First-principles data

The (100) facet of tetragonal diindium pentatelluride (In2Te5) [I4/m] (thickness t = 12.0 Å) was studied in DFT-r2SCAN (remark: doubtful: it includes the strain energy of another functional's geometry), where its E_surf equals 0.18 J m⁻².
Within WC, the (110) facet of orthorhombic Fe2PtNi [Pmmm] (thickness t = 6.4 Å) is found to have a net magnetization of 1.75 μB per atom.
Within PBE+D3(BJ), monoclinic ordered PbMg2I5.5Br0.5 [Pm] is found to have a ΔE_f of -1.23 eV/atom.
The (100) facet of orthorhombic CaGa [Cmcm] (thickness t = 5.9 Å) was studied in DFT-PBEsol, where its mean nearest-neighbour distance equals 2.840 angstrom, its vertical distance between the film's topmost and bottommost nuclei equals 3.941 angstrom and its shortest nearest-neighbor distance equals 2.590 angstrom.
A freestanding sheet of monoclinic BiSbTe3 [P2/m] (1 monolayer) was studied in PBE+D3(BJ), where its mean nearest-neighbour distance equals 3.037 angstrom, its thickness excluding van der Waals radii equals 7.531 angstrom, its lattice parameter a equals 4.292 angstrom and its cell length b equals 7.455 angstrom.
The (11-20) surface of CuCrS2 [R3m] (6.9 Å film) was studied in DFT-r2SCAN, where its maximum atom-resolved spin moment equals 2.973 Bohr magnetons.
Within DFT-r2SCAN, a freestanding sheet of Ge2SiH (F substitution at the outermost H sites) is found to have an ionisation energy of 7.24 eV.
La at the Na position (LaNa) in cubic NaCu2 [Fd-3m] (sublattice concentration 1/8) was studied in DFT (LDA) (remark: doubtful: it includes the strain energy of another functional's geometry), where its energy of substitution equals -0.77 eV.
Within DFT-PBEsol, the (111) facet of cubic strontium hydride (SrH2) [Fm-3m] (thickness t = 10.2 Å) is found to have an E_vac − E_CBM of 2.69 eV.
The (100) facet of monoclinic tantalum diphosphide (TaP2) [C2/m] (thickness t = 3.9 Å) was studied in DFT-PBEsol, where its work function Φ equals 4.24 eV.
Within HSE06@PBE, the (11-20) facet of trigonal ordered Al0.5Ga0.5N [P3m1] (thickness t = 7.9 Å) is found to have a calculated band gap of 3.27 eV.
Within rev-vdW-DF2, a freestanding sheet of monoclinic ordered Sn0.5Ge0.5S [P2_1/m] (1 monolayer) is found to have an E_vac − E_CBM of 4.00 eV.
Within PBE+D3(BJ), a neutral native S interstitial (S_{i}) in trigonal NbPtSSe3 [P3m1] (supercell of 24 atoms) is found to have a density of states within about 0.4 eV of the Fermi energy of 0.344 states/eV per atom.
Within DFT (LDA), the (0001) facet of rhombohedral Fe3Co2 [R-3m] (thickness t = 4.1 Å) (remark: doubtful) is found to have a density of states within about 0.2 eV of the Fermi energy of 0.965 states/eV per atom and a spin polarization P close to the Fermi level of -38.46 %.
A freestanding sheet of tetragonal iron selenide (FeSe) [P4/nmm] (2 layers thick) was studied in rev-vdW-DF2 (remark: doubtful), where its work function Φ equals 4.58 eV. Experimentally, FeSe (P4/nmm) has a work function of 5.05 eV (on the (001) face, by laser photoemission, on a cleaved crystal).
A freestanding sheet of HfSn2Te5Se was studied in DFT-PBE (remark: doubtful), where its work function Φ equals 5.31 eV.
Within DFT-PBEsol, a neutral Ta vacancy in ScTaB4 [Pmmm] (24-atom cell) is found to have a density of states within about 0.4 eV of the Fermi energy of 0.200 states/eV per atom.
The (110) facet of gamma titanium aluminide (thickness t = 6.0 Å) was studied in DFT-PBE, where its work function Φ equals 4.03 eV.
Within DFT-r2SCAN, a neutral O interstitial in InGa2P3 [I-4m2] (30-atom cell) is found to have a largest displacement of a host atom of 0.473 angstrom.
Within DFT-PBE, a (100) slab of ordered W0.8Mo0.2 (~13 Å thick ({211} of the parent cubic lattice), outermost W replaced by Nb) is found to have a density of states within about 0.2 eV of the Fermi energy of 0.692 states/eV per atom.
Within DFT (LDA), the (111) facet of cubic iron (Fe) [Fm-3m] (thickness t = 9.8 Å) (remark: doubtful) is found to have a work function Φ of 5.49 eV. Experiment gives Fe (Im-3m) a work function of 4.81 eV ((111) face).
The (001) facet of orthorhombic CaBi2 [Cmcm] (thickness t = 4.5 Å) was studied in DFT (LDA), where its work function Φ equals 4.20 eV.
tetragonal YZnAsO [P4/nmm] was studied in HSE06@PBE, where its calculated E_g (direct) equals 1.925 eV. In the lab, it shows a band gap of 1.9 eV (optical).
monoclinic AlIn2Ga3P6 [Cm] was studied in DFT-PBE (remark: doubtful: it includes the strain energy of another functional's geometry), where its enthalpy of mixing ΔH_mix from the Cm end members InGaP2 and AlGaP2 equals 2.793 meV/atom.
Within DFT (LDA), the (100) facet of tetragonal KNa2AsO4 [I-42m] (thickness t = 14.3 Å) is found to have an E_vac − E_CBM of 3.14 eV.
Within HSE06@PBE, a (100) slab of magnesium fluoride (MgF2) (approximately 9 Å thick) is found to have an ionisation energy of 11.35 eV.
Within DFT-PBE, orthorhombic zirconia (ZrO2) [Ccce] ((110) biaxial strain, ε_∥ = -3.6%) is found to have a lattice parameter a of 4.939 angstrom, a cell length b of 5.175 angstrom and a unit cell dimension c of 5.090 angstrom.
The (100) facet of monoclinic ordered Hf0.5Ti0.5Ge0.5Si1.5 [C2] (thickness t = 4.3 Å) was studied in DFT-PBE (remark: doubtful: it includes the strain energy of another functional's geometry), where its E_surf equals 1.41 J m⁻².
Sb substituting for Sn in Cu2ZnSnS4 [I-42m] (1 in 4) was studied in DFT-PBEsol, where its lattice parameter a equals 5.398 angstrom, its unit cell dimension c equals 10.78 angstrom, its average bond length at the dopant site (4 nearest neighbors) equals 2.537 angstrom and its volume change per atom equals 0.656 %.
Within DFT (LDA), Te at the Br position (TeBr) in orthorhombic ordered CsCl0.75Br0.25 [Pmmm] (sublattice concentration 1/4) is found to have a lattice parameter a of 3.988 angstrom, a cell length b of 5.765 angstrom, a unit cell dimension c of 11.50 angstrom, an average bond length at the dopant site (8 nearest neighbors) of 3.632 angstrom and a volume change per atom of 1.636 %.
trigonal ordered W0.5Mo0.5SSe [P3m1] was studied in DFT-PBE, where its calculated largest spacing between adjacent energy levels near the Fermi level equals 0.749 eV and its calculated gap between the highest occupied and lowest unoccupied levels equals 0.749 eV. As measured, W0.5Mo0.5SSe (alloy, P63/mmc) has an optical gap of 1.74 eV (nanostructure, UV-Vis absorbance).
Within PBEsol+D3(BJ), a freestanding sheet of monoclinic SnSSe [P2_1/m] (1 monolayer) is found to have an ionisation energy of 6.05 eV.